Simulation summary

Compound  Space group  Case  Method  Remark  Result  lab value
palmierite-type Ba3Nb2O8  R-3m  -  r²SCAN  without LO-TO splitting  ω_max(Γ) 856 cm-1  -
NaLiNb2O6  R3, No. 146  -  r2SCAN+rVV10  -  dn_avg/dP 5.63 10⁻³ per GPa; maximum stress-optic coefficient 29.1 per TPa; highest AO figure of merit for longitudinal acoustic waves 6.48 10⁻¹⁵ s³/kg; largest Brillouin scattering figure of merit n⁷p²/ρv 599.3 10⁻⁹ m² s/kg  -
Mg2PdB2  P-6m2, No. 187  -  r2SCAN with the coupling to phonons  -  r2SCAN Sommerfeld coefficient 4.67 mJ/(mol K²)  -
Au3Cd5  I4/mcm, No. 140  -  r²SCAN  -  spectral bandwidth of optical hyperbolicity 0.00 eV; CIELAB chroma 1; lightness index L* 92; a* (redness/greenness) 0.00; b* 1; smallest principal value of ħω_p 5.24 eV  -
KBO2  R-3c, No. 167  gap: HSE06, wavelength: 589, thickness: 500  r2SCAN+rVV10 with independent particles and HSE06's gap, at long wavelengths  -  long-wavelength refractive index (IPA) 1.54; Δn(ω→0) in the IPA 0.076  refractive index = 1.526 (hexagonal, at 589 nm, in the basal plane)
half-Heusler NbFeSb  -  -  r²SCAN  -  crystallographic density Dx 8.64 g cm⁻³; energy above the convex hull of competing phases -19 meV per atom; atomisation energy per atom 4.80 eV/atom  -
alpha-TiNI  -  -  optB86b-vdW  -  heat of formation -1.28 eV/atom  -
Rb2SnO2  P212121, No. 19  -  the Bethe-Salpeter equation (on r2SCAN's bands)  -  BSE-calculated electron–hole binding energy of the lowest-lying spin-singlet exciton 0.631 eV; splitting between the lowest singlet and the lowest bright exciton 0.000 meV; energy spacing from the lowest singlet exciton (S1) to the first nondark one 0.000 meV; total oscillator strength of the lowest bright exciton 1.03 per nm³; lowest bright exciton oscillator strength for optimally polarised light 3.1 per nm³; singlet–triplet energy gap ΔEST 512.5 meV  -
RbBrO3  R3m  -  HSE06  -  calculated minimum vertical gap between the valence and conduction bands 5.41 eV  -
SnWO4  P2/c, No. 13  -  r²SCAN  -  calculated Kane parameter Ep for the transition across the lowest direct bandgap 0.69 eV  -
Zn2Al3Sb3Se2  Imm2, No. 44  -  r2SCAN+rVV10  -  smallest principal value of the conduction-band effective mass tensor 0.14 m_e; largest principal value of the conduction-band effective mass tensor 0.15 m_e; electron DOS mass 0.13 m_e; energy separation to the next conduction band at the CBM 0.68 eV; minimum energy separation to the next conduction band for states near the CBM 0.53 eV; mh* along the lightest direction 0.12 m_e  -
RbTlBi2S4  R-3m, No. 166  -  r²SCAN  -  highest hole effective mass in any crystal direction 16.92 m_e; energy separation between the highest and second-highest valence bands at the VBM k-point 1.31 eV; minimum energy separation to the next conduction band for states near the CBM 0.33 eV; smallest separation ΔE_min to the next band for near-edge hole states 0.77 eV; abs(Ec↑ − Ec↓) 0.00 eV; splitting between the spin-up and spin-down valence band maxima 0.00 eV  -
ZrCl3  C2/m, No. 12  -  r2SCAN+D4  -  lowest optical phonon frequency 76 cm-1; top of the phonon spectrum at Γ with the LO–TO correction applied 365 cm-1; total bandwidth of hyperbolic dispersion 118 cm-1; lowest polar transverse optical phonon frequency ωTO 88 cm-1  -
Li3CuCl4  I4/mcm, No. 140  -  r2SCAN+rVV10  -  crystallographic density Dx 2.86 g cm⁻³; atomisation energy per atom 3.49 eV/atom  -
NaCaSb  P-62m  -  r2SCAN+rVV10  -  crystallographic density Dx 3.59 g cm⁻³; energy above the convex hull of competing phases -43 meV per atom; atomisation energy per atom 3.00 eV/atom  -
IrIBr2  C2/m, No. 12  -  r2SCAN+rVV10  -  heat of formation -0.32 eV/atom  -
CuI3  R-3m, No. 166  -  r2SCAN+D4  -  heat of formation 0.04 eV/atom  -
SrCu2O2  I41/amd, No. 141  -  r²SCAN  -  crystallographic density Dx 5.61 g cm⁻³; energy above the convex hull of competing phases 29 meV per atom; atomisation energy per atom 4.58 eV/atom  density = 5.54 g/cm³ (single crystal, X-ray density, X-ray diffraction)
ordered AgBr0.5Cl0.5  P4mm, No. 99  -  vdW-DF-cx  -  net spin moment 0.00 μB per atom  -
Mg3Rh5  Im-3m, No. 229  -  r²SCAN  -  heat of formation -0.30 eV/atom  -
ZnMoN2  P63/mmc, No. 194  temperature: 300  self-consistent phonons (a learned potential corrected by r2SCAN, on DFT's structure as the potential relaxed it when warm)  -  SCPH lowest static phonon frequency of the superlattice at 300 K with an interatomic potential corrected to the r2SCAN level 31 cm-1; static-limit frequency of the lowest-lying mode that doubles the unit cell, from SCPH at 300 K with a machine-learned potential corrected to the r2SCAN level 31 cm-1; static SCPH frequency of the lowest zone-center optical mode at 300 K using an r2SCAN-corrected MLIP 49 cm-1; anharmonicity score σ^A at 300 K from SCPH using an r2SCAN-corrected MLIP 0.16; mean atomic volume at 300 K by SCPH with an r²SCAN-corrected machine-learned force field 9.97 Å³/atom; vibrational free energy F_vib at T = 300 K (SCPH, r²SCAN-corrected ML potential) 46.6 meV per atom  -
CsGaS2-mC16  C2/c, No. 15  -  r²SCAN  -  mean atomic volume 31.6 Å³/atom  volume = 30.83 Å³/atom (diffraction)
Sc2PH2  P-3m1, No. 164  -  the learned potential PET-MAD, at its own relaxed structure and not DFT's  -  volume after relaxation with a machine learning potential 13.14 Å³/atom; MLIP formation energy (MLIP-relaxed structures) -1.091 eV/atom; MLIP energy above competing phases (MLIP-relaxed structures) 40 meV per atom  -
Ca2GaGeN2  P4mm, No. 99  -  r2SCAN+rVV10  -  mean atomic volume 15.6 Å³/atom  -
TiSn2O6  Cm, No. 8  -  HSE06  -  calculated minimum vertical gap between the valence and conduction bands 3.90 eV  -
RbYbBr3  Pnma  -  HSE06  -  calculated band gap 3.00 eV  -
SrAcClF4  R3m  -  r2SCAN+rVV10  -  heat of formation -4.15 eV/atom  -
CsHg2I5  I4/mcm, No. 140  -  r2SCAN+rVV10  -  heat of formation -0.65 eV/atom  -
Ga6S7  P3m1, No. 156  -  r²SCAN  -  heat of formation -0.76 eV/atom  -
NbP2  C2/m, No. 12  -  r²SCAN  -  pressure coefficient of the highest zone-center phonon frequency 4.33 cm⁻¹ per GPa; mode Grüneisen parameter of the highest-frequency zone-center phonon 1.56; pressure coefficient of the highest-frequency Raman mode 4.33 cm⁻¹ per GPa; minimum Grüneisen parameter of zone-center modes above 50 cm⁻¹ -0.10; bulk modulus from hydrostatic compression 158 GPa; ω_max(Γ) without LO-TO splitting 440 cm-1  -
CsSiCl3  R3m, No. 160  -  GW (G0W0@r2SCAN)  -  calculated band gap 4.39 eV  -
RbBiTe2  R-3m, No. 166  -  HSE06  -  calculated minimum vertical gap between the valence and conduction bands 1.85 eV  -